First-principles data

Q: What does PET-OMAD-S (machine-learned potential) give for Sn3Ge7 (R3m)?
A: The K_0 is 53 GPa.

Q: What does r2SCAN meta-GGA give for Hg2SSe (P3m1) (-1.2% biaxial strain in the (0001) plane)?
A: The atomic volume is 27.5 Å³/atom.

Task: estimate the DFT (PBEsol) result for SrCdF4 (P4/mmm).
Answer: density 5.287 g/cm^3, mean nearest-neighbor separation 2.388 Å, a-axis lattice constant 3.937 Å, length of lattice vector c 5.594 Å and mean distance d_avg of the 8 nearest atoms from the Cd site 2.374 Å

Q: What does DFT (PBEsol) give for Ba2ZrTiO6 (P4/mmm) (-2.4% biaxial strain in the (001) plane) (remark: doubtful)?
A: The hole effective mass (harmonic mean over directions) is 1.156 m0 and the strain energy E_s is 19.75 meV atom⁻¹.

Q: What does r2SCAN meta-GGA give for ZrNbW2N4 (Pmm2) (-1.5% biaxial strain in the (001) plane) (remark: doubtful)?
A: The strain energy E_s is 10.58 meV atom⁻¹.

Task: estimate the DFT-LDA result for BeSeO4 (I-4).
Answer: conduction-band effective mass 0.73 m0

Q: What does DFT (PBE) give for IrHf2NbO8 (Cmm2)?
A: The hole effective mass (harmonic mean over directions) is 1.413 m0.

Task: estimate the PBE0@PBE result for Ga4TeSe2S (P3m1) (P3m1 order with 0% unlike pairs).
Answer: theoretical band-gap energy 1.65 eV

Task: estimate the DFT (PBE) result for D022 NbAl3 (I4/mmm) (+2.25% biaxial strain in the (001) plane).
Answer: average DOS within approximately ±0.2 eV of the Fermi level 0.138 states/eV per atom

Q: What does rev-vdW-DF2 give for Mo2SSe3 (P3m1)?
A: The theoretical minimum direct band gap is 1.087 eV.

Q: What does DFT (PBEsol) give for Si2GeO6 (C222) (at 7.5 GPa)?
A: The a-axis lattice constant is 5.052 Å, the b-axis length is 8.708 Å, the length of lattice vector c is 5.637 Å, the density is 3.011 g/cm^3, the mean nearest-neighbor separation is 1.612 Å and the shortest center-to-vertex distance in the O coordination polyhedron is 1.594 Å.

Q: What does DFT (PBEsol) give for Si5C3Ge2 (R3m)?
A: The atomic volume is 15.3 Å³/atom.

Q: What does DFT (PBE) give for MnFeAs2O6 (Cm) (+1% biaxial strain in the (001) plane, other dimensions held)?
A: The average DOS within approximately ±0.2 eV of the Fermi level is 0.303 states/eV per atom, the electron spin polarization in an energy window around E_F is -53.41 %, the maximum site-projected spin moment is 3.858 Bohr magnetons, the strain energy E_s is 1.257 meV atom⁻¹ and the average of the two in-plane principal stresses (tension taken as positive) is 1.824 GPa.

Task: estimate the PET-OMat-S (machine-learned potential) result for Co3PtSi4 (R3).
Answer: K_0 206 GPa

Q: What does DFT-LDA give for MoSiC2 (P63mc) (remark: without LO-TO splitting)?
A: The highest-frequency Γ mode without LO–TO splitting is 789 cm-1.

As measured, ZrO2 (phase not stated) has a formation enthalpy of -1100.6 kJ/mol, or -3.8023 eV/atom (298 K).
Task: estimate the DFT (PBE) result for ZrO2 (Pca21) (remark: doubtful: it includes the strain energy of another functional's geometry).
Answer: formation energy -3.43 eV atom⁻¹

Q: What does DFT (PBEsol) give for HfTa3Si2Ge2 (Pm) (at 3 GPa)?
A: The theoretical band-gap energy is 0.00 eV.

Task: estimate the DFT (PBEsol) result for La2CdTiO6 (Fm-3m) (remark: doubtful).
Answer: conduction-band effective mass 0.78 m0

Q: What does DFT (PBE) give for Hg4CBr4 (I4/mmm)?
A: The density is 8.921 g/cm^3, the mean nearest-neighbor separation is 2.729 Å, the a-axis lattice constant is 5.060 Å, the length of lattice vector c is 16.49 Å and the mean distance between the Hg site and its first-shell neighbors is 2.488 Å.

When NiSi (Pnma) is measured, the highest zone-centre phonon is 398 cm⁻¹ (film, Raman scattering at room temperature).
Task: estimate the GFN1-xTB (tight binding) result for orthorhombic NiSi (Pnma) (+2% biaxial strain in the (001) plane) (remark: doubtful: it relaxed to a cell whose proportions differ from the given one's by over 8%; without LO-TO splitting).
Answer: highest-frequency Γ mode without LO–TO splitting 278 cm-1

Task: estimate the DFT (PBEsol) result for NiCu (Cmmm).
Answer: mean Fermi speed 3.086 10⁵ m/s

Q: What does PBE+U give for NaLi3Mn2F12 (P-3)?
A: The a-axis lattice constant is 5.082 Å and the length of lattice vector c is 9.448 Å.

Q: What does r2SCAN meta-GGA give for BiSbS3 (Immm) (at 2 GPa)?
A: The theoretical band-gap energy is 0.00 eV.

Task: estimate the LDA (VWN)+U result for a two-dimensional (2D) nanosheet of CoCl2.
Answer: theoretical band-gap energy 2.67 eV